Calculated properties

## anatase-type zirconia, +1.5% uniaxial strain parallel to [001]
rigid-ion Morse (force field) results
E_strained − E_unstrained: 1.781 meV/atom
uniaxial stress σ (positive in tension): 2.672 GPa

## SnTi4C3Ge2 (P3m1, trigonal)
PET-MAD-S 1.6 (machine-learned potential) results
lowest ω_opt(Γ) (< 0 if imaginary): 15.23 cm-1

## ordered In0.75Ga0.25P (P-43m, cubic)
HSEsol results
calculated Eg: 1.36 eV
measured: In0.75Ga0.25P (P63mc): band gap 1.6 eV (nanostructure, 10 K, photoluminescence assigned to band-to-band emission)

## Ni3Cu3Sn2 (Pmm2, orthorhombic)
vdW-DF results
average DOS within approximately ±0.2 eV of the Fermi level: 0.519 states/eV per atom